Computed values

With r2SCAN, we obtain for hexagonal Ba$_{4}$Nb$_{2}$O$_{9}$ [P6$_{3}$/m] a binding energy of a hydrogen-like donor of 110.1 meV, an orbital radius of a hydrogen-like donor of 4.1 Å and a static permittivity that screens a point charge of 17.6.
With HSE06, we obtain for Mg3SbN [Pm-3m] a calculated band gap of 1.4 eV. Measurements on Mg3SbN (Pm-3m) find a smallest direct gap of 1.3 eV (film, 295 K, optical absorption onset).